Simulation summary

- scheelite LuNbO4 (I41/a): MACE-MPA-0 (machine-learned potential) (remark: without LO-TO splitting) ω$_{max}$(Γ) 774 1/cm
- Sr$_2$SiO$_4$ (P2$_1$/m): HSE06 lowest zone-center optical phonon frequency (negative if imaginary) -33.17 1/cm
- TaZn (P4/mmm): PET-MAD-S 1.6 (machine-learned potential) elastic stiffness coefficient c$_{11}$ 229.5 GPa, elastic stiffness coefficient c$_{12}$ 100.9 GPa, elastic stiffness coefficient c$_{13}$ 149.6 GPa, elastic stiffness coefficient c$_{33}$ 201.9 GPa, elastic stiffness coefficient c$_{44}$ 123.5 GPa
- CaCuAl (P$\bar{6}$2m): PBEsol E$_{form}$ -0.24 eV per atom
- Heusler Rh2CuSn (Fm-3m): PBEsol average DOS within approximately ±0.2 eV of the Fermi level 0.400 states/eV per atom, average electron speed at the Fermi level 5.126 10⁵ m/s, intraband plasma frequency ω$_p$ (isotropic average) 4.997 eV, directionally averaged resistivity–mean free path product 13.40 10⁻¹⁶ Ω m²
- Hf$_3$TaC (Pm$\bar{3}$m): SOGGA average DOS within approximately ±0.2 eV of the Fermi level 0.920 states/eV per atom
- MgSc3FeCo (I4/mmm): PET-OMat-S (machine-learned potential) speed of sound (shear waves, polycrystal) 3.025 km/s, Debye temperature (elastic) 382.4 K
- ordered Cd$_{0.8}$Zn$_{0.2}$S$_{0.4}$Se$_{0.6}$ (Imm2): Stillinger-Weber (force field) (remark: without LO-TO splitting) ω$_{max}$(Γ) 415 1/cm
- Y$_2$ZrScP$_2$ (Immm), (001) biaxial strain, ε = +1.6%: HSE06 average DOS within approximately ±0.2 eV of the Fermi level 0.826 states/eV per atom, E$_{strain}$ 5.301 meV atom⁻¹, mean in-plane stress σ$_∥$ (positive = tensile) 2.377 GPa
- Sr$_2$ThLi$_2$S$_5$ (C2/m): HSE06 calculated E$_g$^dir 2.755 eV
- BaNi$_2$Pb$_2$O$_7$ (I4/mmm): SevenNet-0 (machine-learned potential) (remark: not the ground state; without LO-TO splitting) ω$_{max}$(Γ) 548 1/cm
- Y$_2$SiSe (P4/mmm): MS2 average DOS within approximately ±0.2 eV of the Fermi level 0.193 states/eV per atom, average electron speed at the Fermi level 5.447 10⁵ m/s
- ordered MgSiP$_{0.5}$As$_{1.5}$ (C2): RS-DDH calculated bandgap energy 1.85 eV
- ordered Ba$_3$Mg$_{0.5}$Zn$_{0.5}$O$_4$ (R32): MACE-MPA-0 (machine-learned potential) (remark: without LO-TO splitting) ω$_{max}$(Γ) 615 1/cm
- tetragonal scheelite BiVO4 (I41/a): r2SCAN average volume per atom 12.7 Å³ per atom [measured: BiVO4 (Pbcn): volume = 13.44 Å³/atom (diffraction)]
- GaAlAs2Sb4 (Cm): SevenNet-0 (machine-learned potential) lowest zone-center optical phonon frequency (negative if imaginary) -63.85 1/cm
- K$_2$S$_2$O$_5$ (P2$_1$/m): SCAN0 calculated bandgap energy 5.86 eV
- TaPt$_5$ (C2/m), (001) biaxial strain, ε = +1.5%: PBEsol average volume per atom 15.5 Å³ per atom
- LaAu (Cmcm): PBEsol average DOS within approximately ±0.2 eV of the Fermi level 0.735 states/eV per atom, average electron speed at the Fermi level 4.341 10⁵ m/s, intraband plasma frequency ω$_p$ (isotropic average) 4.014 eV, directionally averaged resistivity–mean free path product 16.58 10⁻¹⁶ Ω m²
- BaMg$_4$Ga$_2$Al (P4/mmm): r2SCAN lowest zone-center optical phonon frequency (negative if imaginary) 86.28 1/cm
- SrCaAgSb (F$\bar{4}$3m): PBEsol E$_{form}$ -0.68 eV per atom
- Cd2ZnSeTe2 (I-4m2), +1.2% shear strain between [001] and [100]: LDA lowest zone-center optical phonon frequency (negative if imaginary) 40.56 1/cm
- NbMo (Imma): PBEsol (remark: without LO-TO splitting) ω$_{max}$(Γ) 256 1/cm
- V$_3$In (Pm$\bar{3}$n): MACE-MPA-0 (machine-learned potential) average volume per atom 15.3 Å³ per atom